Simulation summary

Ga<sub>3</sub>InN<sub>3</sub>As (#156) by r²SCAN => formation energy per atom -0.35 eV per atom
MgZrIrAl (F-43m), on the lattice of MgZrIrIn by HSE06 (remark: without LO-TO splitting) => ω<sub>max</sub>(Γ) 305 cm⁻¹
TiW<sub>3</sub>CN<sub>3</sub> (#38) by r²SCAN => λ<sub>ep</sub> 0.400, electron MFP at 300 K 6.841 nm
L12 Fe<sub>3</sub>Pt, +2.4% (110) biaxial strain, out-of-plane dimension fixed by HSE06 => min. optical phonon freq. at Γ (imag. as negative) 104.8 cm⁻¹
NbRh<sub>5</sub> (#65), +2.4% (001) biaxial strain, out-of-plane dimension fixed by MS1 => mean density of states in a window of roughly ±0.2 eV centred on E<sub>F</sub> 0.742 states/eV per atom
SiSn (#187), at a pressure of 3 GPa by r²SCAN => ΔV/V -4.200 %
Ta<sub>3</sub>Cr (#123), +2% (100) biaxial strain by HSE06 => calculated band gap 0.00 eV
Ni<sub>3</sub>Pb (#194) by r²SCAN => cell volume per atom 13.3 Å^3/atom
WPt<sub>2</sub>Cu (#123), -0.75% (100) biaxial strain by TM => mean density of states in a window of roughly ±0.2 eV centred on E<sub>F</sub> 0.453 states/eV per atom, average Fermi velocity 5.501 10⁵ m/s, strain energy per atom 2.512 meV/atom, average in-plane stress (tensile positive) -3.580 GPa
Zr2AuB2 (Cmmm) by PBEsol => mean density of states in a window of roughly ±0.2 eV centred on E<sub>F</sub> 0.502 states/eV per atom, isotropic shear modulus μ (Hill approximation) 75.64 GPa, Hill-averaged Young's modulus 198.3 GPa, Drude plasma energy ħω_p averaged over directions 5.305 eV, direction-averaged ρλ 10.44 10⁻¹⁶ Ω m², Poisson's ratio (Hill) 0.310
RbAuF<sub>6</sub> (#166) by r²SCAN (remark: without LO-TO splitting) => ω<sub>max</sub>(Γ) 627 cm⁻¹
CuGaGe (P4/nmm) by HSE06 (remark: doubtful: it includes the strain energy of another functional's geometry) => formation energy per atom 0.05 eV per atom
PdCuSbO (#129) by MS-PBEl => cell volume per atom 18.3 Å^3/atom
YAlSn (#187), keeping the LaAlSn lattice by SCAN => mean density of states in a window of roughly ±0.2 eV centred on E<sub>F</sub> 0.365 states/eV per atom, average Fermi velocity 4.506 10⁵ m/s
IrCuPt<sub>4</sub> (#97) by PBEsol (remark: without LO-TO splitting) => ω<sub>max</sub>(Γ) 321 cm⁻¹
SeO2 (P42/mbc) by MACE-MPA-0+D3(BJ) (machine-learned potential) => min. optical phonon freq. at Γ (imag. as negative) 33.30 cm⁻¹
Cu<sub>2</sub>ZnSnSeTe<sub>3</sub> (#8) by MACE-MPA-0 (machine-learned potential) (remark: without LO-TO splitting) => ω<sub>max</sub>(Γ) 186 cm⁻¹
Ba2VO4 (I4/mmm), +2% biaxial strain in the (100) plane by HSE06 => maximum site-projected spin moment 0.847 Bohr magnetons, strain energy per atom 6.643 meV/atom, average in-plane stress (tensile positive) 3.355 GPa
Zr<sub>2</sub>PdAl<sub>3</sub> (#166) by HSE06 (remark: without LO-TO splitting) => ω<sub>max</sub>(Γ) 450 cm⁻¹
AgTl<sub>3</sub>P<sub>2</sub>Se<sub>2</sub> (#115) by r²SCAN => formation energy per atom -0.05 eV per atom
AuZnAl<sub>4</sub> (#141) by r²SCAN+rVV10 => mean density of states in a window of roughly ±0.4 eV centred on E<sub>F</sub> 0.209 states/eV per atom
NaCdIrH<sub>6</sub> (#216), at a pressure of 7.5 GPa by HISS+SOC (remark: without LO-TO splitting) => ω<sub>max</sub>(Γ) 2232 cm⁻¹
Ba2AgAuSb2 (Pc), +1% uniaxial strain along [100], other dimensions held by r²SCAN (remark: doubtful: the gap is so narrow that the bands may be crossed or inverted) => calculated band gap 0.04 eV
2H-tungsten(IV) selenide (#194), sheared by +4.5% between the [11-20] and [0001] axes by HSE06+D3 => calculated minimum direct band gap 2.037 eV, strain energy per atom 1.793 meV/atom, shearing stress 0.602 GPa [measured: unstrained WSe2 (P63/mmc): smallest direct gap = 1.62 eV (spectroscopic ellipsometry)]